Simulation summary

r2SCAN meta-GGA run on Pb4Cu3MnO12 (R3) finished: largest site-resolved magnetic moment = 2.52 μ_B, μ_0M = 0.00 T, energy of the lowest non-ferromagnetic order relative to the ferromagnetic state = -4 meV per magnetic atom
r2SCAN meta-GGA run on orthorhombic cobalt ditelluride (No. 58) finished: largest site-resolved magnetic moment = 1.17 μ_B, μ_0M = 0.17 T, absolute DOS spin polarization at E_F = 100 %, energy of the lowest non-ferromagnetic order relative to the ferromagnetic state = 86 meV per magnetic atom
r²SCAN+U run on Cu2FeVO4 (No. 2) finished: largest site-resolved magnetic moment = 3.95 μ_B, μ_0M = 0.00 T, energy of the lowest non-ferromagnetic order relative to the ferromagnetic state = -38 meV per magnetic atom
r2SCAN meta-GGA run on Na2FeIO6 (No. 14) finished: largest site-resolved magnetic moment = 3.88 μ_B, μ_0M = 0.00 T, energy of the lowest non-ferromagnetic order relative to the ferromagnetic state = -61 meV per magnetic atom
r2SCAN meta-GGA run on Mo7O(P2O7)6 (No. 8) (remark: the magnetic order is undecided) finished: largest site-resolved magnetic moment = 1.51 μ_B, μ_0M = 0.06 T, absolute DOS spin polarization at E_F = 0.0 %, energy of the lowest non-ferromagnetic order relative to the ferromagnetic state = -1 meV per magnetic atom
r²SCAN+U run on Rb2MgCrF6 (No. 123) finished: largest site-resolved magnetic moment = 3.17 μ_B, μ_0M = 0.00 T, energy of the lowest non-ferromagnetic order relative to the ferromagnetic state = -10 meV per magnetic atom
r2SCAN meta-GGA run on iron(II) chromate (No. 82) finished: largest site-resolved magnetic moment = 3.51 μ_B, μ_0M = 0.40 T, energy of the lowest non-ferromagnetic order relative to the ferromagnetic state = 64 meV per magnetic atom
r2SCAN meta-GGA run on KMn3O6 (No. 8) finished: largest site-resolved magnetic moment = 3.21 μ_B, μ_0M = 0.00 T, energy of the lowest non-ferromagnetic order relative to the ferromagnetic state = -2.8 meV per magnetic atom
r2SCAN meta-GGA run on MgRuVO6 (P-421m) finished: largest site-resolved magnetic moment = 1.37 μ_B, μ_0M = 0.00 T, energy of the lowest non-ferromagnetic order relative to the ferromagnetic state = -273 meV per magnetic atom
r²SCAN+rVV10 run on Eu4Cl7F (No. 31) finished: largest site-resolved magnetic moment = 6.81 μ_B, μ_0M = 1.18 T, energy of the lowest non-ferromagnetic order relative to the ferromagnetic state = 2 meV per magnetic atom
r²SCAN+rVV10 run on Gd(OH)S·H2O (No. 8) finished: largest site-resolved magnetic moment = 6.89 μ_B, μ_0M = 0.00 T, energy of the lowest non-ferromagnetic order relative to the ferromagnetic state = -2 meV per magnetic atom
r²SCAN+U run on FeTaCl2F6 (No. 83) finished: largest site-resolved magnetic moment = 4.00 μ_B, μ_0M = 0.00 T, energy of the lowest non-ferromagnetic order relative to the ferromagnetic state = -2.7 meV per magnetic atom
r²SCAN+U run on CdMn2O3 (No. 44) finished: largest site-resolved magnetic moment = 4.01 μ_B, μ_0M = 0.00 T, energy of the lowest non-ferromagnetic order relative to the ferromagnetic state = -91 meV per magnetic atom
r2SCAN meta-GGA run on Zr6H7 (R3m) finished: largest site-resolved magnetic moment = 0.09 μ_B, μ_0M = 0.07 T
r²SCAN+rVV10 run on Na2GdCl5 (No. 62) (remark: the magnetic order is undecided) finished: largest site-resolved magnetic moment = 6.96 μ_B, μ_0M = 0.44 T, energy of the lowest non-ferromagnetic order relative to the ferromagnetic state = 0.0 meV per magnetic atom
r2SCAN meta-GGA run on ScMnCoRu (No. 216) finished: largest site-resolved magnetic moment = 3.62 μ_B, μ_0M = 0.00 T, absolute DOS spin polarization at E_F = 0.0 %, energy of the lowest non-ferromagnetic order relative to the ferromagnetic state = -127.2 meV per magnetic atom
r2SCAN meta-GGA run on CoNiBe6 (No. 123) (remark: the magnetic order is undecided) finished: largest site-resolved magnetic moment = 1.07 μ_B, μ_0M = 0.18 T, absolute DOS spin polarization at E_F = 16 %, energy of the lowest non-ferromagnetic order relative to the ferromagnetic state = 1.4 meV per magnetic atom
GGA-PBEsol run on V4FeGe3 (No. 162) finished: largest site-resolved magnetic moment = 1.06 μ_B, μ_0M = 0.00 T, absolute DOS spin polarization at E_F = 0.0 %, energy of the lowest non-ferromagnetic order relative to the ferromagnetic state = -20 meV per magnetic atom
HSE06 hybrid DFT run on sodium manganese dioxide (No. 141) finished: largest site-resolved magnetic moment = 3.32 μ_B, μ_0M = 0.00 T, energy of the lowest non-ferromagnetic order relative to the ferromagnetic state = -52 meV per magnetic atom; vs measured: NaMnO2 (C2/m): ordered moment 2.92 μB (for Mn, neutron powder diffraction)
r2SCAN meta-GGA run on RbMn2CuSb2 (No. 129) finished: largest site-resolved magnetic moment = 4.22 μ_B, μ_0M = 0.00 T, energy of the lowest non-ferromagnetic order relative to the ferromagnetic state = -253 meV per magnetic atom
r2SCAN meta-GGA run on LiCr5S8 (No. 216) finished: largest site-resolved magnetic moment = 3.04 μ_B, μ_0M = 0.69 T, absolute DOS spin polarization at E_F = 100 %, energy of the lowest non-ferromagnetic order relative to the ferromagnetic state = 25 meV per magnetic atom
r²SCAN+U run on LiFeSi2O6 (C2/c) finished: largest site-resolved magnetic moment = 3.99 μ_B, μ_0M = 0.00 T, energy of the lowest non-ferromagnetic order relative to the ferromagnetic state = -7 meV per magnetic atom
r²SCAN+U run on RbCrCl3 (No. 15) finished: largest site-resolved magnetic moment = 3.43 μ_B, μ_0M = 0.00 T, energy of the lowest non-ferromagnetic order relative to the ferromagnetic state = -32 meV per magnetic atom
r²SCAN+U run on LiMn2AsO6 (No. 146) finished: largest site-resolved magnetic moment = 4.13 μ_B, μ_0M = 0.23 T, energy of the lowest non-ferromagnetic order relative to the ferromagnetic state = -26 meV per magnetic atom